First-principles data

MS-B86bl predicts that HfZrN2O (space group I4mm, #107) has a ΔHf of -2.12 eV/atom.
HSE06 gives MgSi2 (space group P42/mnm, #136) a calculated E_gap of 0.00 eV.
PBEsol predicts that Al3N2P (space group Cmc21, #36) has a ΔHf of -1.08 eV/atom.
HISS gives Mo3Pd (space group Pm-3n, #223) a calculated E_gap of 0.00 eV.
As measured, PbCO3 (Pnma) at ambient pressure has a band gap of 4.4 eV. LDA gives PbCO3 (space group Pmmn, #59) (at 2 GPa) a calculated E_gap of 3.02 eV.
rMS-RPBEl gives AuCl3 (space group P21/c, #14) an E_onset (α = 10 μm⁻¹) of 1.977 eV, a spectral reflectance at 589 nm of 27.04 %, an index of refraction n for 589 nm light of 2.941, an extinction coefficient at 589 nm of 0.770, an index of refraction n for 193 nm light of 1.673 and an extinction coefficient at 193 nm of 0.497.
MACE-MPA-0 (machine-learned potential) predicts that Nb3TiSi2Sn2 (space group P-6m2, #187) has a transverse acoustic velocity vT in polycrystalline form of 3.109 km/s and a Debye temperature from elastic constants of 387.1 K.
HSE06 gives SrAu4Sb2 (space group R-3m) a calculated E_gap of 0.00 eV.
MACE-MPA-0+D3(BJ) (machine-learned potential) gives Mg5SSeTe3 (space group R3m, #160) (uniaxial [1-100] strain of +2.4%) an energy relative to the unstrained structure of 2.260 meV/atom and a uniaxial normal stress (compression negative) of 1.044 GPa.
optPBE-vdW gives Ca2Ag5Al2 (space group P4/mmm, #123) a ΔHf of -0.25 eV/atom.
rVV10 gives CH4As2Te (space group P21/c, #14) (remark: without LO-TO splitting) a maximum zone-center phonon frequency (no LO-TO splitting) of 2073 cm⁻¹.
HSE06 predicts that CuAl2O4 (space group Fd-3m, #227) (uniaxial [001] strain of -0.5%) has a maximum site-projected spin moment of 0.818 μB.
HSE06 gives ilmenite CdSnO3 (space group R-3) (+1.2% uniaxial strain along [1-100]) an electron effective mass of 0.22 m_0.
MACE-MPA-0 (machine-learned potential) gives Zr3Fe2Cu (space group P4/mmm) a c44 of 32.25 GPa, a VRH Poisson's ratio of 0.355, a longitudinal sound speed in the polycrystalline material of 4.768 km/s, a transverse acoustic velocity vT in polycrystalline form of 2.261 km/s and a Debye temperature from elastic constants of 297.1 K.
In experiments on unstrained TiCo3 (Pm-3m), a = 3.612 Å (295 K). PBEsol gives gamma′-TiCo3 (uniaxial [111] strain of +1.5%) a unit-cell parameter a of 3.560 Å, a calculated density of 8.273 g/cm³, a mean nearest-neighbor separation of 2.503 Å, a shortest Ti nearest-neighbour distance of 2.503 Å, a maximum distance from Ti to its first-shell neighbors of 2.531 Å and a mean strain normal to the load axis of -0.206 %.
PET-OMAD-S (machine-learned potential) gives LiCd2ScTe4 (space group I-42m, #121) a ΔHf of -0.66 eV/atom.
PBEsol gives Fe3Al (space group I4/mmm, #139) (under biaxial strain of -3% in the (001) plane) a strain perpendicular to the (001) plane of 6.554 %.
PBEsol+DMFT predicts that Sc5Co4In (space group P4/mmm, #123) has a highest long-lived on-site d-electron moment in the paramagnetic (PM) phase of 0.324 μB, a maximum instantaneous local moment of a d shell of 1.442 μB and a quasiparticle mass enhancement of 1.441.
HSE06+D3 predicts that C2H9N4O4As (space group Cc, #9) has a calculated direct gap Eg,dir of 6.524 eV.
GFN1-xTB (tight binding) predicts that Ga6NP4As (space group P3m1) has a c44 of 29.00 GPa, a VRH Poisson's ratio of 0.285, a HV (empirical estimate) of 5.228 GPa, a longitudinal sound speed in the polycrystalline material of 5.288 km/s, a transverse acoustic velocity vT in polycrystalline form of 2.901 km/s and a Debye temperature from elastic constants of 347.7 K.
HSE06+D3 gives C4H5I3O3 (space group P-1) (at 6 GPa) a calculated E_gap of 2.51 eV.
HSE06+D3(BJ) gives ZnAs2F12 (space group P-1, #2) a calculated E_gap of 6.85 eV.
PBEsol predicts that SnGe3S4 (space group Pmmm, #47) (at 0.5 GPa) has a V/N of 20.1 A^3/atom.
PET-OMat-S (machine-learned potential) gives CrV2WN4 (space group P-6m2) a c44 of 173.5 GPa, a VRH Poisson's ratio of 0.244, a longitudinal sound speed in the polycrystalline material of 8.245 km/s, a transverse acoustic velocity vT in polycrystalline form of 4.800 km/s and a Debye temperature from elastic constants of 763.1 K.
Experimentally, CuSiO3 (orthorhombic, CuGeO3 type, Pmma) has a = 8.774, b = 2.833, c = 4.636 Å (powder, standard setting, X-ray diffraction, on the paper's own axes). r2SCAN+D3(BJ) gives CuSiO3 (space group Pmma) (-2.4% biaxial strain in the (001) plane) (remark: not the ground state) a unit-cell parameter a of 8.404 Å, a lattice constant b of 2.764 Å, a c of 4.740 Å, a calculated density of 4.211 g/cm³, a mean nearest-neighbor separation of 1.680 Å and a shortest Si nearest-neighbour distance of 1.615 Å.
PBEsol gives Ag2GeS3 (space group Cmc21, #36) (under biaxial strain of +1.6% in the (100) plane) an energy relative to the unstrained structure of 2.708 meV/atom and an average in-plane stress (tensile positive) of 1.299 GPa.
HSE06 predicts that Li3In (space group I4/mmm) has a transverse acoustic velocity vT in polycrystalline form of 2.199 km/s and a Debye temperature from elastic constants of 275.9 K.
r2SCAN gives Y2Fe2In (space group Cmmm) a unit-cell parameter a of 3.698 Å, a lattice constant b of 13.54 Å, a c of 4.139 Å, a calculated density of 6.481 g/cm³, a mean nearest-neighbor separation of 2.572 Å and a shortest Fe nearest-neighbour distance of 2.098 Å.
vdW-DF-cx gives Fe5Sn2Si (space group Cmmm) (remark: not the ground state) a DOS near EF (about ±0.4 eV) of 1.038 states/eV per atom, a spin polarization near EF of 14.10 % and a maximum site-projected spin moment of 2.492 μB.
LDA predicts that HfTiO4 (space group Pm, #6) (remark: doubtful) has an electron effective mass of 1.99 m_0.
HSE06 predicts that Cu2CdHfSe4 (space group Fmm2, #42) has a calculated E_gap of 2.03 eV.
TASK predicts that GeAs4S7 (space group P-3m1, #164) has a directionally averaged hole effective mass (harmonic mean) of 0.811 m_0.